Computed values

| Crystal | Symmetry | Case | lab value | Functional | Result |
|---|---|---|---|---|---|
| FeNiS4 | P2/m | -0.5% uniaxial strain along [100] | - | LDA | N(E) within ~0.2 eV of E_F 0.562 states/eV per atom; strain energy 0.261 meV/atom; uniaxial stress (+ tensile, − compressive) -1.077 GPa |
| bismuth scandate | R3c | - | BiScO3 (C2): volume = 13.73 Å³/atom (diffraction) | CHGNet 0.3.0 (machine-learned potential) | volume 14.0 Å³/atom |
| CaCu5-type Co5La | - | -2% biaxial strain in the (0001) plane | unstrained Co5La (P6/mmm): ordered moment = 1.76 μB (for Co, 293 K, time-of-flight neutron powder diffraction) | PBEsol | N(E) within ~0.2 eV of E_F 1.463 states/eV per atom; spin polarization near the Fermi level -79.66 %; maximum local spin moment 1.524 Bohr magnetons; strain energy 6.533 meV/atom; half-trace of the in-plane stress tensor (compression negative) -4.230 GPa |
| BiSbS3 | - | sheet | - | PBE | hole eff. mass (directional harmonic avg.) 0.700 m_e |